Computed values

crystal, symmetry, system, theory, result, experiment
Hg3 S1 Se1 Te1, P3m1, +1.6% biaxial strain parallel to (0001), Stillinger-Weber (force field), elastic strain energy 3.571 meV atom⁻¹; average in-plane stress (σxx + σyy)/2 (tensile > 0) 1.245 GPa, -
Fe7 Pd6 Pt1, P4/mmm, -, PW91, net magnetic moment μ 1.66 μB per atom, -
wurtzite magnesium telluride, P63mc, -, LDA, mean atomic volume 32.3 A^3/atom, volume 32.42 Å³/atom (diffraction)
wurtzite cuprous iodide, -, -, PBE, wavenumber of the lowest-lying optical phonon at the Brillouin zone centre (negative if imaginary) 41.29 1/cm, -